YAlO₃ (R32, no. 155), biaxial ε_∥ = +1%, (0001) plane / HSE06@PBE / theoretical energy gap: 5.78 eV
TiVO₄ (Cmmm, no. 65), constrained to the TiNbO₄ lattice / DFT-PBEsol / N(E) within ~0.2 eV of E_F: 0.508 states/eV per atom / DOS spin polarization near E_F: 99.77 % / largest atomic spin magnetic moment: 0.795 μB
B1 InN / DFT (LDA) / V/N: 12.2 Å³/atom [measured: InN (P63mc): volume 15.39 Å³/atom (diffraction)]
MgTiO₃ (I4/mcm, no. 140) / MACE-MPA-0 (machine-learned potential) / V/N: 10.7 Å³/atom [measured: MgTiO3 (R-3): volume 10.26 Å³/atom (diffraction)]
Sn2GeMgO4, sheet, +1.6% uniaxial strain along a shortest lattice vector / HSE06@PBE / theoretical lowest direct bandgap: 3.288 eV
WMo₇N₈ (P6̄m2, no. 187), uniaxial strain ∥ [0001]: +1% / DFT-PBEsol / unit-cell parameter a: 2.826 Å / cell parameter along the c axis: 22.87 Å / volumetric mass density: 10.15 g cm⁻³ / mean nearest-neighbor separation: 2.148 Å / minimum first-shell distance around N: 2.123 Å / maximum distance from N to its first-shell neighbors: 2.238 Å
GaP, biaxial ε_∥ = +1.2%, (001) plane / DFT-PBE / hole eff. mass (directional harmonic avg.): 0.187 m_0 / E_strained − E_unstrained: 2.272 meV atom⁻¹ / half-trace of the in-plane stress tensor (compression negative): 1.541 GPa [measured: unstrained GaP (F-43m): hole mass 0.5 m_e (mean value)]
PbAl₂S₄ (Cccm, no. 66), biaxial ε_∥ = -2%, (001) plane / DFT-PBEsol / theoretical lowest direct bandgap: 2.589 eV
TaWMo3N5 (P3m1) / MS2 / N(E) within ~0.2 eV of E_F: 0.434 states/eV per atom
Sr₃MoCrO₇ (I4mm, no. 107) / PBE+U / V/N: 13.7 Å³/atom
GeSi₇ (I4̄2m, no. 121), biaxial ε_∥ = -1%, (001) plane / DFT-PBE / theoretical lowest direct bandgap: 0.732 eV
Sn2GeSi (P-4m2), +1% biaxial strain in the (001) plane / PBE+D3 / E_strained − E_unstrained: 1.408 meV atom⁻¹ / half-trace of the in-plane stress tensor (compression negative): 0.828 GPa
MgZnO2 (Pmc21), -1% uniaxial strain along [100] / PBE0@PBE / theoretical energy gap: 4.63 eV [measured: Mg0.5Zn0.5O (alloy): band gap 4.5 eV (film, metastable solid solution)]
SrCaPBr (P4/mmm) / DFT-PBEsol / elastic constant C44: 20.05 GPa
CdI2-type HfS₂ / DFT (LDA) / V/N: 20.3 Å³/atom
Ti₂Ag (I4/mmm, no. 139), constrained to the Zr₂Ag lattice / DFT-PBEsol / lowest ω_opt(Γ) (< 0 if imaginary): 74.98 1/cm
ScRe5Sn2C2 (I4/mmm) / DFT (LDA) (remark: doubtful: it includes the strain energy of another functional's geometry) / E_f: 0.25 eV per atom
SnGe₄Si (P3m1, no. 156) / DFT-r2SCAN / unit-cell parameter a: 4.087 Å / cell parameter along the c axis: 10.05 Å / volumetric mass density: 4.994 g cm⁻³ / mean nearest-neighbor separation: 2.462 Å
Sb4Bi3I3 (C2/m) / PET-OMat-S (machine-learned potential) (remark: without LO-TO splitting) / highest phonon wavenumber at q = 0 (without LO–TO splitting): 144 1/cm
IrPt2 (Immm), +2% biaxial strain in the (001) plane / revTPSS (remark: doubtful: the average over energy may be far from the value at the Fermi level itself, and can even change the other way) / N(E) within ~0.2 eV of E_F: 1.720 states/eV per atom
PbCd₃Se₄ (R3m, no. 160) / DFT-PBE / CBM effective mass: 0.22 m_0
SiSn (C2/c, no. 15), biaxial ε_∥ = -0.5%, (001) plane / GFN1-xTB (tight binding) / lowest ω_opt(Γ) (< 0 if imaginary): 16.82 1/cm
GaAlSe₃ (Cm, no. 8) / DFT-PBE / CBM effective mass: 0.19 m_0
Cr₃MnSe₄ (P2/m, no. 10) / DFT-PBEsol (remark: not the ground state) / net magnetic moment μ: 1.79 Bohr magnetons per atom
SrBiO₂I (Cmcm, no. 63) / DFT-PBEsol (remark: without LO-TO splitting) / highest phonon wavenumber at q = 0 (without LO–TO splitting): 522 1/cm
delta′-Ti₂N, +3% equibiaxial strain in (001), other strain components zero / PET-OMat-S (machine-learned potential) / E_strained − E_unstrained: 31.70 meV atom⁻¹ / half-trace of the in-plane stress tensor (compression negative): 12.09 GPa
KNbS₃ (R3m, no. 160), uniaxial strain ∥ [0001]: -1.5% / HSE06@PBE / theoretical energy gap: 1.39 eV
YTaO4 (P-4m2) / GW (G0W0 from PBE) / theoretical energy gap: 3.66 eV [measured: YTaO4 (phase not stated): optical gap 5.0 eV (luminescence excitation spectrum)]
Ca₃ZnS₄ (Pm3̄m, no. 221) / SevenNet-0 (machine-learned potential) / E_f: -1.68 eV per atom
Sn₃SiGe₄ (P3m1, no. 156), biaxial ε_∥ = -1.5%, (112̄0) plane / DFT-r2SCAN / V/N: 26.4 Å³/atom
InGa₂As₂Bi (P3m1, no. 156) / PET-OMat-S (machine-learned potential) / Voigt–Reuss–Hill shear modulus: 17.42 GPa / Hill-averaged Young's modulus: 45.84 GPa / elastic constant C11: 58.66 GPa / elastic constant C12: 26.87 GPa / elastic constant C13: 31.11 GPa / elastic constant C33: 85.58 GPa
SrPbO3 (I4/mcm) / SevenNet-0 (machine-learned potential) / lowest ω_opt(Γ) (< 0 if imaginary): -124.4 1/cm